Calculated properties

Pd-Au-In compound PdAuIn (space group No. 166); DFT-r2SCAN; a-axis lattice constant 4.437 Å; length of lattice vector c 20.56 Å; density ρ 11.89 g/cm³; average nearest-neighbor distance ⟨dNN⟩ 2.736 Å; shortest interatomic distance d_min 2.667 Å
Mg2Zn2S3Se (space group Pm), P substituting for S (site 1 of 3), 1 in 12; DFT-HSE06; a-axis lattice constant 6.460 Å; cell parameter along the b axis 4.000 Å; length of lattice vector c 6.896 Å; average distance from the dopant site to its 4 nearest neighbors 2.452 Å; relative change in mean atomic volume 0.580 %
monoclinic HfMo2O8 (space group No. 15); DFT-HSE06; a-axis lattice constant 11.33 Å; cell parameter along the b axis 8.013 Å; length of lattice vector c 7.453 Å; vs experiment: a = 11.414, b = 7.91, c = 7.439 Å (powder X-ray diffraction, on the paper's own axes)
Co-Pt-Ni compound Co2Pt2Ni3 (space group No. 160); DFT-PBEsol; a-axis lattice constant 2.601 Å; length of lattice vector c 43.27 Å
Ba2Pt6AlP (space group R-3m); DFT-r2SCAN; a-axis lattice constant 6.544 Å; length of lattice vector c 17.05 Å; density ρ 11.84 g/cm³; average nearest-neighbor distance ⟨dNN⟩ 2.584 Å; shortest interatomic distance d_min 2.373 Å
ZrTiPd2Si4 (zirconium titanium palladium silicide) (space group No. 6), substitutional germanium impurity at the silicon site (site 4 of 4), doped with 6.25% germanium; DFT-r2SCAN; a-axis lattice constant 4.860 Å; cell parameter along the b axis 3.702 Å; length of lattice vector c 7.021 Å; average distance from the dopant site to its 9 nearest neighbors 2.720 Å; relative change in mean atomic volume 0.761 %
Nb2B3 (niobium boride) (space group No. 63), substitutional zirconium impurity at the niobium site (7-fold site), doped with 12.5% zirconium; DFT-r2SCAN; a-axis lattice constant 3.332 Å; cell parameter along the b axis 19.63 Å; length of lattice vector c 3.136 Å; average distance from the dopant site to its 7 nearest neighbors 2.457 Å; relative change in mean atomic volume 1.711 %
Sc8Ge3BiTe4 (space group No. 166), substitutional silicon impurity at the germanium site, sublattice concentration 1/6; DFT-r2SCAN; a-axis lattice constant 8.139 Å; length of lattice vector c 20.20 Å; average distance from the dopant site to its 6 nearest neighbors 2.739 Å; relative change in mean atomic volume -0.092 %
La-Cu-Sn compound La2CuSn6 (space group No. 38); DFT-r2SCAN; a-axis lattice constant 4.540 Å; cell parameter along the b axis 4.503 Å; length of lattice vector c 23.82 Å; density ρ 7.184 g/cm³; average nearest-neighbor distance ⟨dNN⟩ 2.847 Å; shortest interatomic distance d_min 2.515 Å
MgHg2Zn2Te5 (space group I-4m2); DFT-HSE06; a-axis lattice constant 4.506 Å; length of lattice vector c 31.96 Å; density ρ 6.114 g/cm³; average nearest-neighbor distance ⟨dNN⟩ 2.738 Å; shortest interatomic distance d_min 2.685 Å
La-Ag-Zn-Al compound La4AgZn2Al (space group No. 12); DFT-r2SCAN; a-axis lattice constant 9.265 Å; cell parameter along the b axis 16.09 Å; length of lattice vector c 9.264 Å; density ρ 6.271 g/cm³; average nearest-neighbor distance ⟨dNN⟩ 3.239 Å; conventional unit cell angle β 109.1 degrees
Ga6NP3As2 (space group No. 6), substitutional silicon impurity at the gallium site (site 5 of 6), sublattice concentration 1/12; DFT-r2SCAN; a-axis lattice constant 6.534 Å; cell parameter along the b axis 3.888 Å; length of lattice vector c 9.185 Å; average distance from the dopant site to its 4 nearest neighbors 2.099 Å; relative change in mean atomic volume 0.380 %